First-principles data

Formula & Space group & System & Method & Remark & Volume per atom [Å³ per atom] & experimental value \\
\hline
Ba2 Co3 Pb4 Rh3 & P6/mmm & 2/2 superlattice & HISS & doubtful & 23.0 & - \\
Pb2 Pt1 Yb1 & P4/mmm & - & DFT (r2SCAN) & - & 23.2 & - \\
B11 TiAg & P4/nmm & - & DFT (r2SCAN) & - & 17.1 & TiAg (P4/mmm): volume 17.17 Å³/atom (diffraction) \\
SnSi3 & I-42d & - & GFN1-xTB (tight binding) & - & 24.0 & - \\
AlTe (aluminum monotelluride) & P6$_{3}$/mmc & - & DFT (LDA) & - & 24.1 & - \\
Ba2 Ge4 Ni1 Pt1 Ru2 & P-4m2 & 1/1 superlattice & SevenNet-0 (machine-learned potential) & - & 21.5 & - \\
N4 Os1 Ru1 & P2/m & 1/1 superlattice & DFT (PBEsol) & - & 8.9 & - \\
Al1 Cu2 In1 S2 Se1 Te1 & P1 & 1/1 superlattice & PET-MAD-S 1.6 (machine-learned potential) & - & 22.6 & - \\
Al1 Ga1 Rb2 S4 & Pm & 2/2 superlattice & DFT (r2SCAN) & - & 31.9 & - \\
Cu1 Lu1 Si1 & P6$_{3}$/mmc & - & SevenNet-0 (machine-learned potential) & - & 17.6 & volume 17.33 Å³/atom (diffraction) \\
ordered PdIn$_{1.5}$Ga$_{0.5}$ & Pn-3m & - & DFT (r2SCAN) & - & 20.9 & - \\
Ba1 Ga1 Ni1 Pd1 & P2$_{1}$/m & 2/2 superlattice & DFT (r2SCAN) & - & 22.4 & - \\
Ca1 Nb2 O6 Sr1 & P4/mmm & 1/1 superlattice & DFT (PBEsol) & - & 12.8 & - \\
Ba6 S5 & C2/m & - & DFT (r2SCAN) & - & 36.2 & - \\
NaLiPbGeBr3Cl3 & R3 & 2 + 2 superlattice & hybrid DFT (HSE06) & - & 30.9 & - \\
Ge2 Nb5 Ru1 & P-4m2 & - & hybrid DFT (HSE06) & - & 16.1 & - \\
TiNbCoNiCu2 & P3m1 & 1 + 1 superlattice & DFT (PBEsol) & - & 12.6 & - \\
Pd3 S1 & Cmcm & - & DFT (r2SCAN) & - & 15.8 & - \\
Mo1 Rh1 Ru1 W1 & P4mm & 1/1 superlattice & DFT (r2SCAN) & - & 14.7 & - \\
Ti4Mo & I4/m & - & PET-MAD-S 1.6 (machine-learned potential) & - & 17.1 & - \\
Ga1 La1 N1 Pt1 & P4/nmm & - & BEEF-vdW & - & 18.2 & - \\
Cr1 Mn1 & Pm-3m & 1/1 superlattice & DFT (PBEsol) & - & 10.8 & - \\
B2SbP & Pmc21 & - & PET-OMat-S (machine-learned potential) & - & 14.8 & - \\
Au2 Ta1 W1 Zr4 & P4/mmm & 1/1 superlattice & SevenNet-l3i5 (machine-learned potential) & - & 20.3 & - \\